Task: estimate the r2SCAN result for Mg2RhCu3 (No. 166).
Answer: magnetic moment 0.00 Bohr magnetons per atom

Task: estimate the r2SCAN result for Pb4La4Th5O20 (No. 63).
Answer: formation energy -3.25 eV atom⁻¹

Q: What does r2SCAN+rVV10 give for CsZn4Ga3Al2Te3Se9 (010) (No. 1)?
A: The specific surface energy is 0.50 J m⁻².

Q: What does r2SCAN give for CaCu3Al4O12 (110) (No. 204) (slab: large)?
A: The oxygen adsorption energy calculated with the r²SCAN functional is 2.27 eV, the r2SCAN Ead(OOH) is 3.74 eV and the atomic oxygen adsorption energy minus OOH adsorption energy from the r²SCAN meta-GGA is -1.47 eV.

Task: estimate the r2SCAN+rVV10 result for Pb11In6SnTe12I6 (100) (No. 8).
Answer: specific surface energy 0.22 J m⁻²

Q: What does r2SCAN give for KHf4Ta2Sb3S18 (No. 12)?
A: The ρ_calc is 4.11 g cm⁻³, the decomposition energy (negative if stable) is 23 meV atom⁻¹ and the cohesive energy per atom is 4.88 eV atom⁻¹.

Q: What does r2SCAN give for TiNi4As2 (110) (No. 136)?
A: The specific surface energy is 1.49 J m⁻².

Task: estimate the r2SCAN result for ternary skutterudite Rh2Ge3Se3 (No. 148).
Answer: ρ_calc 6.92 g cm⁻³, decomposition energy (negative if stable) -57 meV atom⁻¹ and cohesive energy per atom 4.31 eV atom⁻¹
As measured, RhGe1.5Se1.5 (alloy, trigonal, R-3) has a density of 7.04 g/cm³ (calculated from X-ray cell).

Q: What does r2SCAN give for V13WS26 (0001) (No. 147)?
A: The r2SCAN molecular adsorption energy of CH4 is -0.39 eV.

Q: What does r2SCAN give for Ni10Ir5OsTe32 (C2)?
A: The ρ_calc is 8.26 g cm⁻³, the decomposition energy (negative if stable) is 19 meV atom⁻¹, the cohesive energy per atom is 3.63 eV atom⁻¹ and the density of states at the Fermi level is 0.35 per eV per atom.

Task: estimate the r2SCAN+rVV10 result for anti-K2NiF4-type Sr4P2O (110) (remark: may be polar).
Answer: specific surface energy 1.32 J m⁻²

Q: What does r2SCAN give for Zr2Nb3AlGeSi2 (No. 4)?
A: The atomic volume is 17.3 A^3/atom.

Q: What does r2SCAN give for MgCu2-type HfMo2 (elements: metals)?
A: The lowest energy change on exchanging the positions of two dissimilar atoms is 1.97 eV.

Task: estimate the a Pourbaix diagram (r2SCAN, with tabulated energies of ions and oxides) result for La16In14SnRuO48 (No. 2) (pH: 7).
Answer: ΔG_pbx (pH 7, 1.23 V) 0.23 eV atom⁻¹, fraction of atoms, not counting oxygen and hydrogen, that pass into solution or the gas phase at pH 7 and a potential of 1.23 V 50 % and V(O-containing solid products)/V(parent) at pH 7, E = 1.23 V 0.9

Q: What does r2SCAN+rVV10 give for KZr2Se3S (No. 63)?
A: The compression modulus is 33 GPa.

Q: What does HSE06+D3 give for InRe7Te8Se8Cl32 (No. 1)?
A: The magnetic moment is 0.00 Bohr magnetons per atom.